Calculations on cubic indium phosphide (F-43m) with WC yield a conduction-band effective mass of 0.04 m0. In the lab, it shows an electron mass of 0.077 m_e (conductivity). Calculations on Sn3Ge (P-4m2) with GGA-PBE yield a volume of 33.4 A^3/atom. With GGA-PBEsol, we obtain for CaMg2P2O8 (R3m) a density of 3.439 g/cm³, an average nearest-neighbour interatomic distance of 1.668 Å, an a-axis length of 5.199 Å, a c-axis lattice parameter of 17.24 Å, an average distance between Ca and its 6 nearest neighbours of 2.391 Å and an average distance between Mg and its 6 nearest neighbours of 2.310 Å. With MACE-MPA-0 (machine-learned potential), we obtain for a V(O)[0] center (4-fold site) in Hf3GeO8 (P-43m) (24-atom cell, from the pure elements) a ΔEf of 4.54 eV. With PET-OMAD-S (machine-learned potential), we obtain for Mg2Be4PN3 (Cm) a vt (polycrystal) of 5.475 km/s and a Debye temperature from elastic constants of 852.8 K. With MACE-MPA-0 (machine-learned potential), we obtain for a Ba(La) center in hexagonal lanthanum oxide (P-3m1) (1 in 12) a substitutional energy of 2.92 eV. With PET-OMat-S (machine-learned potential), we obtain for Be2Zn4Te3Se3 (Cm) a bulk modulus B of 53 GPa. With r²SCAN+D3(BJ), we obtain for Cs2Pb2BrCl5 (I4/mmm) (remark: doubtful: it includes the strain energy of another functional's geometry) a formation energy from the elements of -1.78 eV/atom. Calculations on a V(C)[0] center in Si5C (P-6m2) (36-atom cell) with LAK yield a density of states N(E) averaged over approximately EF ± 0.4 eV of 0.193 states/eV per atom. With PBE+D3(BJ), we obtain for a nanosheet of aluminum oxychloride (Pmmn) (3 layers) an average nearest-neighbour interatomic distance of 2.013 Å, a z_max − z_min of the atomic positions of 20.75 Å and an average spacing between adjacent layers of 7.865 Å. With r²SCAN, we obtain for a (110) slab of zinc-blende SiGe (F-43m) (7.9 Å film, hydrogen-capped) an E_vac − E_CBM of 3.22 eV. With HSE06, we obtain for a sheet of HfSnTe2Se2 (remark: doubtful: this k-mesh is coarse for a metal) a work function of 5.59 eV. With GGA-PBE, we obtain for body-centered cubic niobium a volume of 18.1 A^3/atom. In experiments on it, the volume is 17.98 Å³/atom (diffraction). Calculations on a V(Si)[0] center (next to 4 Hf, 9 Si and 1 Ta) in Hf3TaSi8 (C222) (24-atom cell) with LDA yield a density of states N(E) averaged over approximately EF ± 0.4 eV of 0.365 states/eV per atom. Calculations on the (11-20) surface of NaNbO3 (R3c) (5.5 Å film) with BLYP (remark: doubtful: it includes the strain energy of another functional's geometry) yield a surface energy σ of 0.67 J/m². Calculations on HfTa2ZrSi4 (Pmm2) (under +2% of biaxial strain in the (001) plane ({10-10} on the underlying hexagonal axes)) with GGA-PBE yield an a-axis length of 3.107 Å, a lattice parameter b of 8.723 Å and a c-axis lattice parameter of 5.118 Å.